Simulation summary

| Formula | Space group | Case | observed | Functional | Volume [Å³ per atom] |
|---|---|---|---|---|---|
| HfZrS4 | I-4m2 | - | - | GGA-PBE | 24.1 |
| NiAs-type PtSb | - | -1% equibiaxial strain in (11-20) | unstrained PtSb (P63/mmc): volume 20.10 Å³/atom (diffraction) | PET-OMAD-S (machine-learned potential) | 20.4 |